Simulation summary

r²SCAN predicts that Zr3Ni2CuGa3 in P-62m has a V/N of 15.8 A^3/atom.
r²SCAN predicts that Sc₂Ni₃CuSi₄ in P-4m2 has a V/N of 13.9 A^3/atom.
r²SCAN gives Au₄Ti₅N₄ in R-3m a V/N of 12.6 A^3/atom.
r²SCAN gives CuInCr4S8 in F-43m a V/N of 18.2 A^3/atom.
When FeVMoO7 (P-1) is measured, the volume is 14.30 Å³/atom (153 K, diffraction). r2SCAN+U predicts that FeVMoO7 in P21/c has a V/N of 19.1 A^3/atom.
r²SCAN gives TaCo2B3 in P6/mmm a V/N of 9.0 A^3/atom.
r²SCAN gives NiV₃S₆ in C2/c a V/N of 16.7 A^3/atom.
r²SCAN predicts that Gd₃HgB in Pm-3m has a V/N of 26.0 A^3/atom.
r2SCAN+rVV10 predicts that KScSi₂O₅(OH)₂ in P2₁ has a V/N of 12.1 A^3/atom.
r²SCAN predicts that BaRuZnSb₂ in P4/nmm has a V/N of 26.3 A^3/atom.
r²SCAN gives Nb₂NiBe₃ in P6₃/mmc a V/N of 11.8 A^3/atom.
r2SCAN+U gives AgFe₂F₇ in Cmc2₁ a V/N of 14.1 A^3/atom.
GGA-PBE predicts that CsKSnTe₃ in Cmcm has a V/N of 48.5 A^3/atom.
r²SCAN predicts that RbCrO2 in I-42d has a V/N of 16.4 A^3/atom.
r²SCAN gives ScZrAl₄ in F-43m a V/N of 17.7 A^3/atom.
GGA-PBE predicts that VMnH6 in F-43m has a V/N of 6.0 A^3/atom.
r²SCAN predicts that HfCoAl in Pnma has a V/N of 15.2 A^3/atom.
r²SCAN gives Ag₂MgFe₂S₅ in Cm a V/N of 21.3 A^3/atom.
In the lab, Na2LiAlF6 (P21/c) shows a volume of 10.65 Å³/atom (diffraction). PBE0 predicts that Na₂LiAlF₆ in P2₁/c has a V/N of 10.6 A^3/atom.
Experiment gives BaI2 (Pnma) a volume of 42.18 Å³/atom (diffraction). r2SCAN+rVV10 gives PbCl2-type barium diiodide a V/N of 41.7 A^3/atom.
GGA-PBE gives Ta₂WMoC₃ in P3m1 a V/N of 11.8 A^3/atom.
r²SCAN gives CeYB₈ in Cmmm a V/N of 10.3 A^3/atom.
r²SCAN predicts that CaCrF₄ in I4/mcm has a V/N of 12.9 A^3/atom.
When NaAlSi2O6 (C2/c) is measured, the volume is 10.02 Å³/atom (2 K, diffraction). r²SCAN predicts that NaAlSi₂O₆ in P1 (spin polarization neglected) has a V/N of 14.4 A^3/atom.